DFT results

Experiment gives CdCl2 (R-3m) a density of 4.08 g/cm³ (rhombohedral, 298 K) and a = 3.844, c = 17.489 Å (C19). CdCl2 (R-3m) was studied in PBE+D3(BJ), where its density equals 4.082 g/cm³, its mean distance to the nearest neighbour equals 2.648 Å, its lattice constant a equals 3.848 Å, its lattice constant c equals 17.45 Å and its mean distance from the Cl site to its 3 nearest neighbours equals 2.648 Å.
Within PBEsol, GePb2O6 (C2, #5) is found to have a density of 8.171 g/cm³, a mean distance to the nearest neighbour of 1.940 Å, a lattice constant a of 10.38 Å, a lattice constant b of 4.109 Å, a lattice constant c of 5.851 Å and a β of the conventional cell of 108.2 °.
NiCu2Al6 (P-3m1, #164) was studied in PBEsol, where its density equals 4.143 g/cm³, its mean distance to the nearest neighbour equals 2.440 Å, its lattice constant a equals 4.026 Å, its lattice constant c equals 9.926 Å and its mean distance from the Ni site to its 8 nearest neighbours equals 2.436 Å.
As measured, RbNbO3 (Amm2) has a = 3.991, b = 5.822, c = 5.864 Å (300 K, diffraction, on the paper's own axes). Within PBEsol, perovskite-type RbNbO3 (Amm2) is found to have a density of 5.595 g/cm³, a mean distance to the nearest neighbour of 2.081 Å, a lattice constant a of 3.985 Å, a lattice constant b of 5.793 Å, a lattice constant c of 5.820 Å and a mean distance from the Rb site to its 12 nearest neighbours of 2.877 Å.